HSE06 predicts that UNiGa₅ (P4/mmm, tetragonal) (remark: not the ground state; doubtful) has a maximum spin magnetic moment on a single atom of 1.859 μ_B.
PBEsol predicts that CoZrO₃ (R-3, rhombohedral) has a maximum spin magnetic moment on a single atom of 2.493 μ_B.
LDA predicts that Cu₂CoI₄ (Fmm2, orthorhombic) ((001) in-plane biaxial strain of +2.25%, no out-of-plane cell relaxation) has a maximum spin magnetic moment on a single atom of 2.142 μ_B.
HSE06 gives CaMnF₆ (R-3, rhombohedral) (remark: doubtful: it relaxed to a cell whose proportions differ from the given one's by over 8%) a maximum spin magnetic moment on a single atom of 2.866 μ_B.
vdW-DF2 gives KNp₂Te₆ (Immm, orthorhombic) (remark: doubtful: the k-mesh, or the interpolation on it, may be too coarse) a maximum spin magnetic moment on a single atom of 3.391 μ_B.
BLYP+SOC gives LiLa₂RuO₆ (C2/m, monoclinic) a maximum spin magnetic moment on a single atom of 1.873 μ_B and a largest absolute orbital contribution to an atom's magnetic moment of 0.021 μ_B. As measured, LiLa2RuO6 (P21/c) has an ordered moment of 2.2 μB (powder, for Ru, neutron diffraction).
PBEsol gives UAuSb₂ (P4/nmm, tetragonal) (ε_biax = +3% in the (001) plane) (remark: doubtful: the result may have an error that comes from the set-up or the analysis) a maximum spin magnetic moment on a single atom of 2.175 μ_B.
HSE06+D3(BJ) predicts that C₁₂H₁₆Cl₂CuN₄O₂ (P-1, triclinic) has a maximum spin magnetic moment on a single atom of 0.684 μ_B.
HSE06 gives Mg₂Mn₂S₃Se (Cm, monoclinic) (ε = +3% along [001], all other strain components zero) a maximum spin magnetic moment on a single atom of 4.490 μ_B, a strain energy of 5.948 meV atom⁻¹ and a uniaxial tensile stress (negative in compression) of 2.760 GPa.
N12 gives Sc2MnNiO6 (P21/c) a maximum spin magnetic moment on a single atom of 2.712 μ_B.
HSE06+D3(BJ) predicts that HfVSnS6 (P3m1) (spins alternating (10-10) planes) has a maximum spin magnetic moment on a single atom of 1.074 μ_B.
HSE06 predicts that Rb₂CoF₄ (I4/mmm, tetragonal) (uniaxially strained by +2% along [110]) has a maximum spin magnetic moment on a single atom of 2.787 μ_B.
RS-DDH gives CrInF₆ (R-3, rhombohedral) a maximum spin magnetic moment on a single atom of 2.859 μ_B.
LDA gives C₁₄H₁₆Cu₂N₈S₄ (P-1, triclinic) a maximum spin magnetic moment on a single atom of 0.413 μ_B.
rVV10 predicts that Na₂OsCl₆ (R-3, rhombohedral) has a maximum spin magnetic moment on a single atom of 1.271 μ_B.
HSE06 predicts that CaNi₃SiGe₃O₁₂ (R-3, rhombohedral) has a maximum spin magnetic moment on a single atom of 1.729 μ_B.
HSEsol gives CaCoS₂O₈ (C2/m, monoclinic) (120° spiral spin structure) a maximum spin magnetic moment on a single atom of 2.744 μ_B and an E − E(parallel-spin start) of -1.715 meV per Co atom.
PBE+U gives K₂Fe₂Si₂O₇ (P-31m, trigonal) a maximum spin magnetic moment on a single atom of 3.780 μ_B.
HSE12s predicts that VTe (Cmcm) (+2% biaxial strain in the (001) plane, other dimensions held) has a maximum spin magnetic moment on a single atom of 2.542 μ_B.
r2SCAN predicts that MnSbS2Br (C2/m) (-3% biaxial strain in the (001) plane, other dimensions held) has a maximum spin magnetic moment on a single atom of 4.455 μ_B, a strain energy of 15.51 meV atom⁻¹ and a mean in-plane stress σ∥ (positive = tensile) of -3.759 GPa.
HSE06 predicts that C₁₀H₁₄FeN₄O₁₂ (P-1, triclinic) (at 2 gigapascals) has a maximum spin magnetic moment on a single atom of 3.602 μ_B.
r2SCAN predicts that C6H18Cr2N12 (R-3) (-1.6% uniaxial strain along [1-100]) has a maximum spin magnetic moment on a single atom of 2.698 μ_B.
LDA predicts that RuF2Br2 (Cmmm) (remark: not the ground state) has a maximum spin magnetic moment on a single atom of 1.157 μ_B.
HSE06 predicts that RuCoPbO₆ (P-31c, trigonal) has a maximum spin magnetic moment on a single atom of 1.252 μ_B.